Relaxed structures from a DFT study of Nb on Si's site in HfSiO4 (I41/amd)

They can include metastable forms and reference structures, such as a clean host or a free molecule. Learned potentials proposed many of the starting structures, and made any amorphous part.

A periodic cell (Hf42NbO168Si41, charge -2, atomic moments summing to 0.8 μB), relaxed in r2SCAN:
252
Lattice="-13.1625 0 5.9708 -6.5812 -13.1625 0 3.2906 3.2906 14.927" pbc="T T T"
O -4.497 -8.192 0.328
Si -3.288 -4.921 0.753
O -6.519 -10.202 0.999
O -6.617 -12.833 1.065
O -9.984 -12.69 1.829
O -3.282 -6.141 1.832
O -3.291 -3.704 1.829
Si -6.575 -4.923 2.239
Hf -3.295 -1.586 2.228
O -8.727 -10.641 2.257
Nb -6.963 -11.528 2.411
O -7.774 -8.144 2.633
O -5.344 -8.214 2.666
O -1.219 -1.653 2.656
O -5.359 -1.65 2.658
O -7.783 -4.928 3.328
O -5.36 -4.933 3.322
O -11.95 -11.503 3.358
Si -6.578 -8.203 3.724
Hf -9.867 -4.977 3.72
Hf -3.288 -4.932 3.728
Si -6.572 -1.644 3.738
Hf -9.742 -11.559 3.809
O -9.914 -9.45 4.147
O -9.862 -2.878 4.139
O -9.871 -7.002 4.184
O -3.284 -7.004 4.158
O -3.289 -2.886 4.16
O -3.277 -0.466 4.159
O -13.154 -9.429 4.815
O -6.626 -9.44 4.788
O -13.164 -7.007 4.826
O -6.566 -7.004 4.827
O -6.571 -2.861 4.816
O -6.573 -0.435 4.825
O -0.006 -0.447 4.818
Hf -13.143 -11.51 5.216
Si -9.884 -8.234 5.224
Hf -13.158 -4.946 5.229
Hf -6.58 -4.933 5.227
Si -9.864 -1.663 5.22
Si -3.284 -1.676 5.236
Hf -6.531 -11.526 5.288
O -17.658 -11.533 5.623
O -11.091 -4.935 5.645
O -8.647 -4.933 5.646
O -4.506 -4.94 5.645
O -2.067 -4.939 5.646
O -15.234 -11.516 5.657
O -11.097 -11.528 5.695
O -8.644 -11.53 5.674
O -15.234 -8.231 6.306
O -11.089 -8.235 6.323
O -8.663 -8.247 6.312
O -4.506 -8.239 6.312
O -11.08 -1.668 6.299
O -4.501 -1.655 6.316
O -2.07 -1.664 6.319
O -8.652 -1.649 6.305
Si -16.465 -11.515 6.727
Si -9.871 -11.522 6.744
Hf -13.163 -8.236 6.721
Hf -6.588 -8.227 6.721
Si -9.87 -4.934 6.716
Si -3.287 -4.94 6.718
Hf -13.161 -1.673 6.678
Hf -6.58 -1.638 6.718
O -13.163 -10.298 7.14
O -13.162 -6.168 7.141
O -6.585 -6.152 7.133
O -13.164 -3.742 7.131
O -6.58 -3.716 7.132
O -6.584 0.425 7.142
O -6.585 -10.281 7.173
O -0.007 0.411 7.179
O -16.469 -10.297 7.807
O -9.86 -10.304 7.822
O -9.87 -6.151 7.796
O -3.287 -6.155 7.798
O -9.869 -3.721 7.801
O -3.288 -3.723 7.797
O -9.894 0.429 7.808
O -3.277 0.423 7.822
Si -13.166 -11.517 8.215
Hf -16.46 -8.228 8.212
Hf -9.871 -8.226 8.213
Hf -3.286 -8.227 8.227
Si -13.162 -4.95 8.214
Si -6.582 -4.934 8.208
Hf -9.878 -1.638 8.211
Hf -3.287 -1.646 8.218
Si 0.005 1.648 8.231
O -14.379 -8.23 8.63
O -11.945 -8.228 8.635
O -7.798 -8.211 8.631
O -5.363 -8.215 8.631
O -11.944 -1.654 8.626
O -1.217 -1.658 8.631
O -7.8 -1.639 8.617
O -5.363 -1.635 8.622
O -14.375 -11.513 9.299
O -11.94 -11.515 9.289
O -14.374 -4.944 9.296
O -11.944 -4.944 9.29
O -7.799 -4.933 9.285
O -5.361 -4.933 9.276
O -1.211 1.648 9.309
O 1.231 1.647 9.294
O -18.505 -11.5 9.465
Hf -16.481 -11.512 9.742
Hf -9.866 -11.512 9.714
Si -13.164 -8.229 9.709
Si -6.579 -8.217 9.716
Hf -9.87 -4.933 9.703
Hf -3.283 -4.932 9.693
Si -13.162 -1.661 9.703
Si -6.584 -1.636 9.695
Si 0.004 -1.643 9.705
O -16.433 -9.438 10.132
O -9.877 -9.438 10.121
O -9.872 -7.005 10.111
O -3.29 -7.006 10.12
O -9.883 -2.862 10.119
O -3.294 -2.85 10.109
O -9.852 -0.431 10.123
O -3.284 -0.423 10.122
O -13.156 -9.443 10.791
O -6.58 -9.443 10.778
O -13.167 -7.011 10.786
O -6.579 -6.995 10.784
O -13.156 -2.878 10.782
O -6.587 -2.855 10.761
O -6.578 -0.424 10.779
O 0.003 -0.427 10.783
Hf -13.154 -11.515 11.191
Si -16.447 -8.222 11.207
Si -9.874 -8.217 11.196
Si -3.295 -8.219 11.21
Hf -13.159 -4.944 11.2
Hf -6.58 -4.932 11.192
Si -9.869 -1.645 11.199
Si -3.286 -1.64 11.197
Hf 0.011 1.654 11.2
O -15.195 -11.517 11.637
O -11.089 -4.967 11.601
O -8.661 -4.904 11.602
O -4.498 -4.915 11.568
O -2.062 -4.892 11.575
O -4.5 1.646 11.606
O 2.086 1.62 11.593
O -2.071 1.652 11.618
O -17.614 -11.517 11.685
O -15.233 -8.221 12.29
O -11.088 -8.213 12.274
O -8.654 -8.219 12.259
O -4.513 -8.213 12.286
O -8.652 -1.652 12.277
O -11.087 -1.621 12.274
O -4.505 -1.628 12.269
O -2.069 -1.642 12.272
Si -3.283 -4.901 12.647
Hf -13.148 -8.229 12.705
Hf -6.592 -8.224 12.749
Si -9.875 -4.931 12.686
Hf -13.157 -1.645 12.693
Hf -6.576 -1.641 12.684
Hf 0.001 -1.645 12.69
Si -9.813 1.643 12.73
Si -3.29 1.648 12.693
O -6.501 -3.7 13.04
O -13.149 -10.303 13.107
O -6.541 -10.323 13.074
O -13.151 -6.152 13.104
O -6.65 -6.119 13.105
O -13.149 -3.719 13.1
O -6.562 0.429 13.105
O 0.002 0.422 13.104
O -3.276 -6.128 13.684
O -9.951 -3.698 13.734
O -3.296 -3.694 13.738
O -16.405 -10.298 13.802
O -9.891 -10.301 13.77
O -9.826 -6.143 13.771
O -9.824 0.424 13.8
O -3.29 0.43 13.766
Hf -9.822 -8.227 14.197
Hf -3.303 -8.191 14.196
Si -13.143 -4.934 14.182
Si -6.619 -4.878 14.163
Hf -9.866 -1.657 14.193
Hf -3.289 -1.635 14.188
Si -6.565 1.643 14.185
Si 0 1.648 14.177
O -7.775 -8.386 14.532
O -14.376 -8.224 14.606
O -11.948 -8.245 14.584
O -5.396 -8.139 14.612
O -7.79 -1.655 14.594
O -5.363 -1.657 14.595
O -11.948 -1.636 14.592
O -1.209 -1.637 14.593
O -7.862 -4.583 15.139
O -14.37 -4.935 15.247
O -5.394 -4.95 15.237
O -1.223 1.644 15.246
O -11.933 -4.931 15.265
O -7.78 1.643 15.266
O -5.353 1.64 15.267
O 1.208 1.645 15.262
Hf -3.297 -4.93 15.626
Si -13.149 -8.233 15.678
Hf -9.828 -4.94 15.675
Si -6.578 -1.683 15.685
Hf -9.855 1.64 15.686
Hf -3.282 1.663 15.679
Si -6.604 -8.054 15.766
O -16.459 -9.44 16.103
O -9.855 -9.441 16.104
O -9.983 -7.018 16.083
O -9.914 -2.853 16.078
O -3.274 -2.828 16.07
O -9.866 -0.432 16.098
O -3.288 -0.408 16.094
O -7.38 -6.705 16.245
O -6.577 -0.446 16.748
O -13.155 -9.451 16.757
O -13.155 -7.012 16.754
O -13.154 -2.859 16.753
O -6.556 -2.882 16.781
Hf -6.565 -5.076 17.119
Si -9.857 -8.214 17.184
Hf -13.143 -4.939 17.159
Si -9.877 -1.653 17.171
Hf -6.568 1.63 17.168
O -11.09 -4.928 17.595
O -8.663 -4.866 17.57
O -8.644 1.626 17.57
O -4.498 1.648 17.587
O -15.228 -8.221 18.239
O -8.659 -1.659 18.247
O -11.088 -8.238 18.262
O -11.09 -1.647 18.254
Si -9.864 1.638 18.645
Hf -13.16 -8.233 18.671
Si -9.863 -4.921 18.657
O -13.164 -6.147 19.071
O -13.152 -3.714 19.07
O -6.575 2.846 19.071
O -9.871 0.417 19.725
O -9.87 2.858 19.697
Si -13.157 -4.93 20.15
O -11.942 -1.644 20.571

A periodic cell (Hf42NbO168Si41, atomic moments summing to 0.8 μB), relaxed in r2SCAN with forces of up to 0.13 eV/Å left:
252
Lattice="-13.1625 0 5.9708 -6.5812 -13.1625 0 3.2906 3.2906 14.927" pbc="T T T"
O -4.511 -8.219 0.315
Si -3.288 -4.936 0.745
O -6.437 -12.832 0.923
O -6.731 -10.199 0.917
O -9.843 -12.724 1.847
O -3.294 -6.155 1.823
O -3.283 -3.717 1.823
Nb -6.588 -11.513 2.237
Si -6.579 -4.92 2.237
Hf -3.277 -1.636 2.239
O -5.375 -8.253 2.629
O -1.203 -1.617 2.63
O -7.803 -8.247 2.656
O -5.355 -1.634 2.655
O -11.969 -11.514 3.327
O -7.794 -4.929 3.317
O -5.362 -4.927 3.313
O -7.9 -11.37 3.559
Si -6.578 -8.232 3.727
Hf -9.869 -4.939 3.728
Hf -3.289 -4.935 3.727
Si -6.573 -1.641 3.733
Hf -9.924 -11.511 3.804
O -9.868 -7.008 4.149
O -3.302 -7.011 4.141
O -9.856 -2.864 4.133
O -3.277 -2.859 4.142
O -9.915 -9.437 4.159
O -3.295 -0.426 4.161
O -13.168 -9.452 4.813
O -6.537 -9.436 4.831
O -13.162 -7.024 4.81
O -6.578 -7.007 4.799
O -6.575 -2.86 4.808
O -6.582 -0.426 4.815
O -0.044 -0.438 4.833
Hf -13.186 -11.521 5.235
Si -9.879 -8.221 5.233
Hf -13.161 -4.962 5.219
Hf -6.581 -4.935 5.217
Si -9.864 -1.651 5.217
Si -3.29 -1.648 5.23
Hf -6.585 -11.518 5.323
O -17.67 -11.473 5.615
O -15.245 -11.514 5.649
O -11.088 -4.94 5.636
O -8.655 -4.933 5.635
O -4.507 -4.932 5.63
O -2.073 -4.935 5.63
O -11.115 -11.517 5.665
O -8.678 -11.533 5.745
O -15.242 -8.24 6.304
O -11.093 -8.218 6.316
O -8.657 -8.234 6.306
O -4.501 -8.221 6.315
O -11.079 -1.688 6.291
O -8.65 -1.642 6.299
O -4.51 -1.65 6.305
O -2.08 -1.65 6.317
Hf -13.153 -1.697 6.647
Si -16.47 -11.514 6.722
Hf -13.167 -8.238 6.72
Hf -6.581 -8.22 6.715
Si -9.871 -4.935 6.716
Si -3.29 -4.933 6.708
Hf -6.581 -1.648 6.719
Si -9.913 -11.519 6.768
O -13.168 -10.305 7.14
O -13.165 -6.172 7.13
O -6.586 -6.152 7.121
O -13.159 -3.745 7.124
O -6.587 -3.721 7.123
O -6.585 0.425 7.139
O -6.588 -10.294 7.159
O 0 0.424 7.159
O -16.491 -10.311 7.818
O -9.91 -10.296 7.834
O -9.872 -6.152 7.796
O -3.288 -6.148 7.786
O -9.871 -3.72 7.798
O -3.293 -3.718 7.79
O -9.898 0.424 7.792
O -3.336 0.425 7.837
Si -13.156 -11.522 8.218
Hf -16.464 -8.235 8.207
Hf -9.876 -8.223 8.218
Hf -3.288 -8.222 8.206
Si -13.162 -4.955 8.208
Si -6.586 -4.936 8.202
Hf -9.875 -1.643 8.209
Hf -3.294 -1.644 8.215
Si 0 1.646 8.232
O -14.387 -8.237 8.626
O -11.952 -8.23 8.629
O -7.801 -8.222 8.623
O -5.366 -8.222 8.621
O -11.941 -1.628 8.626
O -7.799 -1.648 8.619
O -5.368 -1.648 8.624
O -1.214 -1.648 8.623
O -14.366 -11.522 9.299
O -11.946 -11.517 9.304
O -14.379 -4.947 9.284
O -11.946 -4.948 9.287
O -7.8 -4.937 9.284
O -5.368 -4.937 9.274
O -1.22 1.643 9.301
O 1.224 1.648 9.291
O -18.434 -11.667 9.526
Si -13.17 -8.232 9.705
Si -6.583 -8.225 9.701
Hf -9.872 -4.934 9.699
Hf -3.29 -4.923 9.677
Si -13.164 -1.64 9.7
Si -6.585 -1.644 9.701
Si 0.003 -1.645 9.7
Hf -3.294 1.649 9.723
Hf -16.409 -11.524 9.773
O -16.451 -9.446 10.13
O -9.869 -9.438 10.129
O -9.873 -7.007 10.117
O -3.29 -7.001 10.098
O -9.875 -2.866 10.118
O -3.291 -2.849 10.102
O -9.831 -0.437 10.127
O -3.287 -0.423 10.126
O -13.164 -9.446 10.787
O -6.585 -9.443 10.78
O -13.168 -7.013 10.781
O -6.586 -7.009 10.78
O -13.165 -2.866 10.77
O -6.588 -2.861 10.778
O -6.581 -0.43 10.784
O 0.001 -0.43 10.78
Si -16.454 -8.223 11.198
Si -9.873 -8.219 11.201
Si -3.297 -8.221 11.167
Hf -13.161 -4.938 11.188
Hf -6.583 -4.934 11.185
Si -9.866 -1.653 11.201
Si -3.288 -1.643 11.195
Hf -6.564 1.643 11.203
Hf 0.003 1.642 11.194
O -15.213 -11.52 11.632
O -11.088 -4.938 11.605
O -8.656 -4.939 11.605
O -4.509 -4.893 11.568
O -2.067 -4.887 11.563
O -2.069 1.65 11.616
O 2.074 1.596 11.576
O -4.499 1.651 11.618
O -17.651 -11.503 11.713
O -4.517 -8.219 12.242
O -15.235 -8.221 12.275
O -11.088 -8.22 12.279
O -8.656 -8.218 12.28
O -8.653 -1.657 12.284
O -11.088 -1.64 12.275
O -4.505 -1.64 12.273
O -2.071 -1.641 12.273
Si -3.285 -4.894 12.634
Hf -13.162 -8.227 12.688
Hf -6.589 -8.229 12.687
Si -9.872 -4.938 12.684
Hf -13.165 -1.652 12.686
Hf -6.579 -1.648 12.688
Hf 0.004 -1.648 12.684
Si -9.833 1.647 12.733
Si -3.281 1.655 12.695
O -13.146 -10.301 13.105
O -6.581 -10.308 13.088
O -13.155 -6.153 13.093
O -6.573 -6.153 13.098
O -13.157 -3.721 13.091
O -6.59 -3.72 13.088
O -6.565 0.427 13.104
O 0 0.425 13.098
O -3.274 -6.13 13.656
O -3.289 -3.694 13.74
O -16.404 -10.296 13.799
O -9.865 -10.292 13.772
O -9.872 -6.153 13.766
O -9.872 -3.723 13.764
O -9.829 0.422 13.798
O -3.282 0.437 13.769
Hf -3.295 -8.224 14.078
Hf -9.872 -8.222 14.186
Si -13.156 -4.937 14.171
Si -6.587 -4.932 14.172
Hf -9.867 -1.654 14.186
Hf -3.287 -1.624 14.177
Si -6.565 1.644 14.183
Si 0.003 1.644 14.175
O -5.373 -8.271 14.572
O -14.377 -8.223 14.589
O -11.945 -8.226 14.594
O -7.801 -8.229 14.604
O -7.791 -1.657 14.594
O -11.943 -1.65 14.592
O -5.359 -1.647 14.591
O -1.214 -1.639 14.592
O -14.375 -4.934 15.242
O -5.371 -4.894 15.246
O 1.223 1.637 15.245
O -11.943 -4.935 15.254
O -7.8 -4.942 15.255
O -7.777 1.642 15.263
O -5.349 1.646 15.262
O -1.208 1.658 15.261
Hf -3.297 -4.884 15.6
Si -13.163 -8.227 15.67
Si -6.576 -8.23 15.676
Hf -9.869 -4.939 15.671
Si -6.574 -1.651 15.673
Hf -9.856 1.632 15.674
Hf -3.28 1.656 15.678
O -16.456 -9.447 16.081
O -9.878 -9.439 16.093
O -9.882 -7.009 16.089
O -9.869 -2.874 16.083
O -3.291 -2.838 16.078
O -9.868 -0.448 16.084
O -3.286 -0.411 16.089
O -13.162 -9.444 16.749
O -13.165 -7.009 16.746
O -6.56 -7.006 16.748
O -13.156 -2.862 16.749
O -6.572 -0.433 16.749
O -6.577 -2.865 16.756
Si -9.888 -8.223 17.17
Hf -13.157 -4.933 17.155
Hf -6.577 -4.941 17.167
Si -9.869 -1.66 17.165
Hf -6.57 1.642 17.159
O -8.645 1.603 17.549
O -11.086 -4.941 17.575
O -8.654 -4.943 17.577
O -4.498 1.652 17.58
O -15.237 -8.225 18.21
O -11.105 -8.226 18.248
O -11.086 -1.663 18.243
O -8.652 -1.664 18.243
Si -9.869 1.603 18.614
Hf -13.167 -8.223 18.656
Si -9.871 -4.948 18.655
O -13.161 -6.147 19.056
O -13.157 -3.717 19.067
O -6.588 2.862 19.07
O -9.885 2.841 19.633
O -9.867 0.399 19.714
Si -13.16 -4.936 20.142
O -11.943 -1.652 20.563

A periodic cell (Hf42NbO168Si41, charge -5), relaxed in r2SCAN:
252
Lattice="-13.1625 0 5.9708 -6.5812 -13.1625 0 3.2906 3.2906 14.927" pbc="T T T"
O -4.544 -8.208 0.323
Si -3.282 -4.927 0.743
O -6.328 -12.842 0.98
O -3.256 -6.135 1.828
O -3.274 -3.689 1.789
O -9.614 -12.669 1.88
Nb -6.551 -11.094 1.98
Si -6.578 -4.948 2.213
Hf -3.25 -1.551 2.212
O -5.64 -9.296 2.283
O -5.349 -1.629 2.635
O -1.19 -1.644 2.625
O -7.771 -8.085 2.683
O -11.964 -11.551 3.316
O -5.056 -7.36 3.252
O -7.806 -4.952 3.295
O -5.388 -4.792 3.315
O -7.834 -11.405 3.501
Si -6.411 -8.188 3.642
Hf -9.868 -4.958 3.71
Hf -3.31 -4.972 3.706
Si -6.566 -1.659 3.713
Hf -9.863 -11.52 3.756
O -9.862 -2.876 4.107
O -3.276 -2.881 4.131
O -9.911 -9.436 4.173
O -9.904 -6.999 4.173
O -3.313 -0.445 4.16
O -13.17 -9.462 4.795
O -6.474 -9.381 4.816
O -13.172 -7.026 4.8
O -6.59 -2.862 4.806
O -0.036 -0.467 4.833
O -6.579 -0.443 4.796
O -6.782 -7.02 4.886
Hf -13.168 -11.531 5.194
Hf -6.558 -11.499 5.169
Si -9.91 -8.223 5.239
Hf -13.17 -4.965 5.223
Hf -6.598 -4.992 5.198
Si -9.862 -1.671 5.2
Si -3.295 -1.678 5.212
O -17.641 -11.472 5.616
O -15.224 -11.54 5.62
O -4.511 -4.985 5.621
O -11.095 -4.939 5.625
O -8.668 -4.905 5.624
O -11.119 -11.541 5.652
O -8.671 -11.549 5.702
O -2.065 -4.848 5.665
O -15.248 -8.232 6.245
O -8.713 -8.268 6.332
O -11.136 -8.225 6.312
O -4.488 -8.14 6.301
O -11.065 -1.728 6.277
O -8.644 -1.665 6.275
O -4.513 -1.675 6.295
O -2.091 -1.67 6.311
Si -16.437 -11.535 6.711
Si -9.901 -11.543 6.726
Hf -13.24 -8.249 6.731
Hf -6.607 -8.222 6.654
Si -9.881 -4.933 6.702
Si -3.3 -4.938 6.704
Hf -6.587 -1.667 6.692
Hf -13.139 -1.599 6.661
O -13.176 -10.33 7.117
O -6.6 -10.293 7.119
O -13.189 -6.168 7.131
O -6.601 -6.156 7.141
O -13.163 -3.74 7.099
O -6.584 -3.728 7.115
O -6.591 0.4 7.124
O -0.006 0.403 7.134
O -16.411 -10.346 7.812
O -9.922 -10.328 7.803
O -9.884 -6.157 7.769
O -3.27 -6.153 7.784
O -9.875 -3.729 7.794
O -3.337 -3.728 7.792
O -9.855 0.383 7.756
O -3.333 0.403 7.808
Si -13.179 -11.542 8.199
Si -6.593 -11.519 8.176
Hf -9.916 -8.245 8.186
Hf -3.312 -8.24 8.204
Si -13.179 -4.932 8.191
Si -6.598 -4.937 8.199
Hf -3.3 -1.662 8.206
Hf -9.881 -1.643 8.199
Hf -16.691 -8.256 8.258
O -14.443 -8.268 8.583
O -12.007 -8.238 8.618
O -7.843 -8.234 8.612
O -5.387 -8.236 8.611
O -11.912 -1.681 8.64
O -7.8 -1.677 8.605
O -5.369 -1.662 8.619
O -1.227 -1.662 8.616
O -14.369 -11.55 9.296
O -11.953 -11.542 9.273
O -14.379 -4.898 9.285
O -11.956 -4.947 9.265
O -7.818 -4.926 9.273
O -5.378 -4.938 9.268
O -1.233 1.624 9.257
O 1.209 1.632 9.254
O -18.434 -11.68 9.506
Si -13.246 -8.236 9.681
Si -6.617 -8.238 9.684
Hf -3.307 -4.96 9.682
Hf -9.892 -4.947 9.681
Si -6.591 -1.665 9.69
Si -0.006 -1.655 9.689
Si -13.15 -1.644 9.685
Hf -3.306 1.627 9.689
Hf -16.507 -11.518 9.751
O -9.949 -9.465 10.072
O -16.499 -9.411 10.142
O -9.951 -7.019 10.062
O -3.3 -7.029 10.079
O -9.873 -2.884 10.12
O -3.295 -2.878 10.105
O -9.82 -0.452 10.116
O -3.294 -0.452 10.109
O -16.081 -6.933 10.246
O -6.627 -9.479 10.724
O -6.629 -7 10.731
O -13.21 -9.456 10.765
O -13.203 -7.017 10.766
O -13.155 -2.871 10.766
O -6.593 -2.882 10.766
O -6.593 -0.449 10.769
O -0.013 -0.441 10.767
Si -9.956 -8.24 11.135
Si -16.41 -8.18 11.207
Si -3.32 -8.242 11.175
Hf -6.599 -4.975 11.181
Hf -13.191 -4.939 11.173
Si -9.865 -1.661 11.189
Si -3.296 -1.666 11.191
Hf -6.592 1.639 11.167
Hf -0.013 1.65 11.164
O -15.213 -11.525 11.633
O -8.687 -4.957 11.585
O -4.525 -4.956 11.555
O -2.092 -4.958 11.568
O -11.115 -4.947 11.584
O -4.519 1.607 11.59
O -2.094 1.615 11.576
O -17.652 -11.522 11.719
O -8.715 -8.241 12.141
O -11.152 -8.241 12.219
O -4.565 -8.237 12.181
O -4.523 -1.651 12.248
O -15.236 -8.317 12.335
O -8.655 -1.667 12.275
O -2.073 -1.665 12.257
O -11.083 -1.641 12.267
Si -3.316 -4.953 12.649
Hf -13.17 -8.24 12.703
Si -9.903 -4.948 12.667
Hf -6.579 -1.666 12.674
Hf -0.009 -1.655 12.683
Hf -13.17 -1.641 12.66
Si -9.834 1.635 12.723
Si -3.299 1.603 12.67
Hf -6.695 -8.247 12.763
O -6.605 -10.36 13.017
O -13.148 -10.322 13.088
O -13.188 -6.154 13.088
O -6.609 -6.132 13.06
O -13.147 -3.716 13.097
O -6.616 -3.722 13.083
O -6.579 0.408 13.094
O -0.008 0.402 13.102
O -9.895 -10.341 13.736
O -9.92 -6.154 13.742
O -3.325 -6.195 13.686
O -9.903 -3.723 13.734
O -3.342 -3.713 13.672
O -3.281 0.388 13.747
O -16.425 -10.319 13.801
O -9.82 0.408 13.79
Hf -3.339 -8.328 14.122
Hf -9.776 -8.246 14.133
Si -13.17 -4.938 14.166
Si -6.647 -4.944 14.164
Hf -9.876 -1.67 14.177
Hf -3.288 -1.716 14.202
Si -6.569 1.628 14.165
Si 0 1.649 14.155
O -5.442 -8.351 14.412
O -7.892 -8.233 14.409
O -14.403 -8.232 14.617
O -11.976 -8.235 14.571
O -7.805 -1.667 14.589
O -5.38 -1.663 14.575
O -1.208 -1.652 14.581
O -11.95 -1.65 14.585
O -14.391 -4.932 15.239
O -7.864 -4.921 15.225
O -5.448 -4.927 15.248
O -7.784 1.636 15.243
O -5.357 1.624 15.248
O -1.207 1.681 15.244
O 1.225 1.662 15.218
O -11.962 -4.946 15.253
Hf -3.407 -5.216 15.611
Hf -3.272 1.641 15.649
Si -13.163 -8.236 15.665
Hf -9.878 -4.978 15.666
Si -6.585 -1.667 15.664
Hf -9.874 1.626 15.657
Si -5.527 -8.027 16.024
O -3.268 -2.852 16.047
O -16.463 -9.469 16.074
O -9.891 -9.468 16.074
O -9.892 -7.016 16.085
O -9.89 -2.891 16.066
O -9.875 -0.466 16.076
O -3.311 -0.419 16.072
O -13.156 -9.458 16.742
O -13.159 -7.015 16.743
O -13.169 -2.876 16.731
O -6.581 -0.438 16.727
O -6.605 -6.979 16.788
O -6.6 -2.868 16.752
Si -9.866 -8.246 17.141
Hf -6.569 1.634 17.142
Hf -6.526 -4.967 17.195
Hf -13.175 -4.947 17.159
Si -9.879 -1.684 17.153
O -11.094 1.563 17.521
O -8.651 1.576 17.525
O -11.099 -4.947 17.578
O -8.658 -4.937 17.573
O -4.499 1.632 17.568
O -15.223 -8.241 18.174
O -11.099 -8.24 18.221
O -11.102 -1.687 18.22
O -8.657 -1.684 18.222
Si -9.872 -4.951 18.649
Si -9.875 1.547 18.595
Hf -13.182 -8.223 18.655
O -13.198 -3.728 19.047
O -13.194 -6.145 19.051
O -6.594 2.845 19.057
O -9.871 2.764 19.628
O -9.869 0.341 19.669
Si -13.2 -4.933 20.149
O -11.948 -1.665 20.541
